Within LDA, Sc2Ge2Te5 in P-3m1, no. 164 (under biaxial strain of -3% in the (0001) plane) is found to have an average electron effective mass of 0.66 m₀. HfSnS4 in P3m1 (+2% biaxial strain in the (0001) plane, other dimensions held) was studied in PBE, where its average electron effective mass equals 0.60 m₀. Within PBEsol, Pb2HfTiO6 in R3m, no. 160 is found to have an average electron effective mass of 0.95 m₀. Al2AsPO8 in P222 (-2.4% biaxial strain in the (100) plane, other dimensions held) was studied in PBE+D3(BJ), where its average electron effective mass equals 0.65 m₀. Within r2SCAN, ordered In0.5Al0.5Sb in P3m1, no. 156 is found to have an average electron effective mass of 0.05 m₀. Within GLLB-SC, defect chalcopyrite zinc thiogallate in I-4, no. 82 (-0.5% [100] uniaxial strain) is found to have an average electron effective mass of 0.25 m₀. Within r2SCAN, MgZnHf2O6 in R3, no. 146 is found to have an average electron effective mass of 0.44 m₀. Within rev-vdW-DF2, W3MoS2Se6 in P3m1, no. 156 (uniaxial ε_[11-20] = +2.4%, ε_⊥ = 0) (remark: doubtful) is found to have an average electron effective mass of 0.48 m₀. Within r2SCAN+rVV10, GeBi2Sb2S7 in P-3m1 is found to have an average electron effective mass of 0.24 m₀. Within r2SCAN, rhombohedral BiAlO3 in R3c (-2.25% biaxial strain in the (0001) plane) is found to have an average electron effective mass of 0.35 m₀. Within PBEsol, Mg2GeO2Se2 in Cm, no. 8 is found to have an average electron effective mass of 0.27 m₀. KH2PO3Te in Cm, no. 8 was studied in LDA, where its average electron effective mass equals 0.55 m₀. ScPb2SbO6 in P4/mmm, no. 123 (-2% [110] uniaxial strain) was studied in PBEsol, where its average electron effective mass equals 0.28 m₀. ScBiFe2O6 in R3, no. 146 was studied in PBE (remark: doubtful), where its average electron effective mass equals 4.22 m₀. BeZnSeTe in P3m1, no. 156 was studied in optB88-vdW, where its average electron effective mass equals 0.14 m₀. LaH2F in P6/mmm was studied in WC, where its average electron effective mass equals 1.73 m₀. Li2TaNbO6 in R3, no. 146 (under biaxial strain of +2.25% in the (0001) plane) was studied in PBE (remark: doubtful), where its average electron effective mass equals 1.42 m₀. Within LDA, cubic perovskite BTO (remark: doubtful: the differences between the cells may be largely numerical noise or rounding) is found to have an average electron effective mass of 0.53 m₀. As measured, BaTiO3 (P4mm) has an electron mass of 6.5 m_e (n-type). wurtzite aluminum antimonide ((0001)-plane biaxial strain: -4.5%, cell clamped out of plane) was studied in PBE, where its average electron effective mass equals 0.28 m₀. In experiments on unstrained AlSb (zincblende, F-43m), the electron mass is 0.39 m_e. ordered AlP0.5As0.5 in Pmn21, no. 31 was studied in PBEsol (remark: doubtful), where its average electron effective mass equals 0.31 m₀. PbSb2O6 in P-31m (+2.4% biaxial strain in the (10-10) plane, other dimensions held) was studied in rev-vdW-DF2, where its average electron effective mass equals 0.38 m₀. Zn6S5Se in P3m1 was studied in PBE, where its average electron effective mass equals 0.17 m₀. Within PBEsol+D3, MgSnO2 in P4mm, no. 99 (at p = 4 GPa) is found to have an average electron effective mass of 0.55 m₀. Within r2SCAN, LaTeCl in P4/nmm, no. 129 is found to have an average electron effective mass of 0.44 m₀. paraelectric LiNbO3 in R-3c was studied in PBE (remark: doubtful), where its average electron effective mass equals 0.59 m₀. Within PBE+D3(BJ), ordered Cs0.5Rb0.5Br in P4/mmm, no. 123 (lattice fixed to that of CsRbCl2) is found to have an average electron effective mass of 0.34 m₀. Within r2SCAN, Na3NbO8 in I-42m, no. 121 is found to have an average electron effective mass of 2.57 m₀. Within PBEsol, MgCdGa4O8 in F-43m, no. 216 is found to have an average electron effective mass of 0.22 m₀. CdI2-type magnesium iodide ((0001)-plane biaxial strain: +2.4%, cell clamped out of plane) was studied in LDA (remark: doubtful), where its average electron effective mass equals 0.23 m₀. Within PBEsol, Cd2TiSnO6 in R3, no. 146 is found to have an average electron effective mass of 0.32 m₀. Within MS2, ScAlO3 in R3c is found to have an average electron effective mass of 3.51 m₀. ordered In0.5Ga0.5P in P3m1, no. 156 was studied in PBEsol, where its average electron effective mass equals 0.09 m₀. When In0.5Ga0.5P (alloy, F-43m) is measured, the electron mass is 0.092 m_e (film, optically detected cyclotron resonance).